Q: What does PBE0@PBE give for BiSbSeTe₂ in No. 160?
A: The computed E_gap is 0.39 eV.

Task: estimate the r2SCAN+rVV10 result for rorisite (CaFCl) in P4/nmm.
Answer: volume 16.8 Å3/atom
Experiment gives it a volume of 17.23 Å³/atom (diffraction).

Task: estimate the PBE result for ordered ZrMoSi₁.₅Ge₀.₅ in No. 6 (at the lattice parameters of Zr₂Ta₂Si₃Ge).
Answer: near-Fermi-level density of states (DOS, window half-width ≈ 0.2 eV) 0.728 states/eV per atom

Q: What does PBE+D3(BJ) give for 1T-PtSe2 in P-3m1 (+1.6% biaxial strain in the (0001) plane)?
A: The unit-cell parameter a is 3.832 Å, the length of lattice vector c is 4.716 Å, the calculated density is 9.774 g/cm3, the average distance from each atom to its closest neighbor is 2.540 Å, the shortest Pt–X distance (X in the first shell) is 2.540 Å and the longest center-to-vertex distance in the Pt coordination polyhedron is 2.540 Å.
When unstrained PtSe2 (1T, P-3m1) is measured, a = 3.728, c = 5.081 Å. When unstrained PtSe2 (P-3m1) is measured, the density is 9.53 g/cm³.

Task: estimate the PBEsol result for GeBiSbTe₄ in No. 160 ((0001) in-plane biaxial strain of -1%).
Answer: perpendicular strain ε_⊥ along the (0001) normal 1.154 %

Task: estimate the PBE result for the niobium phosphide NbP in No. 109 ((001) in-plane biaxial strain of +3%).
Answer: strain energy 29.46 meV/atom and mean in-plane normal stress in the tension-positive convention 10.11 GPa

Q: What does PBE give for the zirconium aluminum carbide Zr₃Al₃C₅ in No. 194?
A: The ΔE_f is -0.62 eV atom⁻¹.

Task: estimate the WC result for L12 TiZn₃.
Answer: stiffness matrix element C44 95.70 GPa, Poisson's ratio (Hill) 0.301, isotropic aggregate V_P 5.262 km/s, speed of sound (shear waves, polycrystal) 2.809 km/s and elastic Debye temperature θ_D 385.7 K

Q: What does GW (G0W0@PBE) give for rutile HfO₂ ((001) in-plane biaxial strain of +0.8%)?
A: The computed direct gap E_g,dir is 5.703 eV.
Experiment gives unstrained HfO2 (phase not stated) a smallest direct gap of 5.9 eV.

Task: estimate the PBEsol result for Sc₂O₂Se in No. 139 (under an applied pressure of 3 GPa).
Answer: computed direct gap E_g,dir 2.033 eV

Task: estimate the MACE-MPA-0 (machine-learned potential) result for MgHfO3 in I4/mcm.
Answer: volume 12.4 Å3/atom

Task: estimate the PBEsol result for ScInN2 in P4/mmm.
Answer: unit-cell parameter a 3.220 Å, length of lattice vector c 4.607 Å, calculated density 6.529 g/cm3 and average distance from each atom to its closest neighbor 2.277 Å

Task: estimate the PBE result for TaWMo intermetallic in No. 42 (uniaxial strain ε = -1.5% along [100]).
Answer: near-Fermi-level density of states (DOS, window half-width ≈ 0.2 eV) 0.488 states/eV per atom, average electron speed at the Fermi level 7.576 10⁵ m/s, strain energy 4.292 meV/atom and uniaxial normal stress (compression negative) -5.226 GPa

Task: estimate the WC result for Ta₆PbSn intermetallic in No. 200 (remark: doubtful: it includes the strain energy of another functional's geometry).
Answer: ΔE_f 0.08 eV atom⁻¹

Task: estimate the GW (G0W0@PBE) result for wurtzite AlAs in No. 186.
Answer: computed direct gap E_g,dir 2.337 eV
Experimentally, AlAs (zincblende, F-43m) has a smallest direct gap of 2.95 eV (300 K).

Task: estimate the rev-vdW-DF2 result for WSeTe in P-6m2 (+2% biaxial strain in the (0001) plane).
Answer: strain energy 9.993 meV/atom and mean in-plane normal stress in the tension-positive convention 3.399 GPa

Q: What does MS2 give for Sn₂Si₄C₅Ge in No. 6?
A: The near-Fermi-level density of states (DOS, window half-width ≈ 0.4 eV) is 0.088 states/eV per atom.

Q: What does MACE-MPA-0 (machine-learned potential) give for Li₂ZnOSe in No. 123 (under uniaxial strain of +2.4% in the [100] direction, other dimensions fixed)?
A: The strain energy is 2.509 meV/atom and the uniaxial normal stress (compression negative) is 2.467 GPa.

Q: What does PBE give for Mg2CdPb in Pmm2 (-2% biaxial strain in the (100) plane)?
A: The unit-cell parameter a is 3.427 Å, the b-axis length is 5.237 Å, the length of lattice vector c is 5.288 Å, the calculated density is 6.442 g/cm3, the average distance from each atom to its closest neighbor is 3.105 Å and the shortest Cd–X distance (X in the first shell) is 3.073 Å.

Q: What does SevenNet-0 (machine-learned potential) give for the gallium aluminum tin oxide Ga₂Al₂SnO₈ in No. 12?
A: The ΔE_f is -2.28 eV atom⁻¹.

Task: estimate the PBE result for ordered In₀.₇₅Ga₀.₂₅P₀.₂₅Sb₀.₇₅ in No. 25.
Answer: ΔE_f -0.11 eV atom⁻¹

Task: estimate the PBE result for the barium strontium tin oxide Ba₂SrSn₃O₉ in No. 123 (remark: doubtful).
Answer: computed direct gap E_g,dir 1.152 eV

Task: estimate the r2SCAN result for the titanium vanadium silicide TiVSi₄ in No. 13 (uniaxial strain ε = +1% along [100]).
Answer: unit-cell parameter a 5.901 Å, b-axis length 4.658 Å, length of lattice vector c 5.801 Å, calculated density 4.401 g/cm3, average distance from each atom to its closest neighbor 2.479 Å and shortest Ti–X distance (X in the first shell) 2.539 Å

Q: What does WC give for the cesium strontium arsenide Cs₅Sr₂As₃ in No. 139 ((100) in-plane biaxial strain of -0.75%)?
A: The volume is 39.0 Å3/atom.